Simulation summary

crystal & space group & case & functional & remark & result & expt. \\
\hline
Ti₄MnC₅ & I4/m, No. 87 & - & DFT (r2SCAN) & - & net magnetic moment 0.00 μB per atom & - \\
magnesite (MgCO3) & R-3c & - & r2SCAN+U & - & net magnetic moment 0.00 μB per atom & - \\
trigonal WAsO$_4$ & P3 & - & r2SCAN+rVV10 & - & density 5.98 g/cm³; energy above competing phases 73 meV/atom; cohesive energy 5.65 eV/atom; states at Fermi level 0.05 per eV per atom & - \\
YO2 & I4/mmm & - & DFT (r2SCAN) & - & volume 12.8 Å³ per atom & YO2 (P21/c): volume = 17.16 Å³/atom (diffraction) \\
rhombohedral GeSe & R-3m & - & r2SCAN+D4 & - & density 5.25 g/cm³; energy above competing phases -7 meV/atom & GeSe (orthorhombic, Pnma): density = 5.6 g/cm³ (298 K) \\
orthorhombic titanium vanadium sulfide (TiV$_2$S$_7$) & Pmmn & - & r2SCAN+rVV10 & the magnetic order is undecided & net magnetic moment 0.20 μB per atom & - \\
Ca2RhO5 & Pna21 & - & DFT (r2SCAN) & - & volume 12.3 Å³ per atom & - \\
monoclinic zinc palladium vanadium oxide (ZnPdV$_2$O$_6$) & C2/m & - & r2SCAN+U & the magnetic order is undecided & largest atomic moment 0.87 μB; magnetisation 0.21 T; size of the spin polarisation at Fermi level 43 %; lead of parallel spins over the best other order 0.0 meV per magnetic atom & - \\
orthorhombic strontium calcium silver fluoride (SrCaAgF$_5$) & Immm & - & DFT (r2SCAN) & - & formation energy -3.45 eV per atom & - \\
tetragonal molybdenum palladium telluride (MoPd$_5$Te) & P4/mmm & - & DFT (r2SCAN) & - & net magnetic moment 0.00 μB per atom & - \\
tetragonal MgB$_4$O$_6$F$_2$ & P4$_1$2$_1$2 & - & r2SCAN+rVV10 & - & formation energy -2.79 eV per atom & - \\
orthorhombic magnesium zinc sulfide (MgZn$_3$S$_4$) & Pmc2$_1$ & - & hybrid DFT (HSE06) & - & calculated band gap 3.32 eV & Zn0.75Mg0.25S (alloy, P63mc): band gap = 3.95 eV (film, 300 K, optical transmission) \\
tetragonal Ni$_4$PdPt intermetallic & P4/mmm & (113) face & DFT (r2SCAN) & - & work function 4.83 eV & - \\
orthorhombic CaCu$_2$MnTc$_4$O$_{12}$ & Immm & - & r2SCAN+U+rVV10 & - & volume 10.6 Å³ per atom & - \\
tetragonal strontium tungsten germanide (SrW$_4$Ge) & I4/mmm & - & DFT (r2SCAN) & - & density 13.11 g/cm³; energy above competing phases 292 meV/atom; cohesive energy 6.21 eV/atom; states at Fermi level 0.34 per eV per atom & - \\
triclinic VMoCoAgZnSi & P1 & - & DFT (r2SCAN) & - & volume 13.8 Å³ per atom & - \\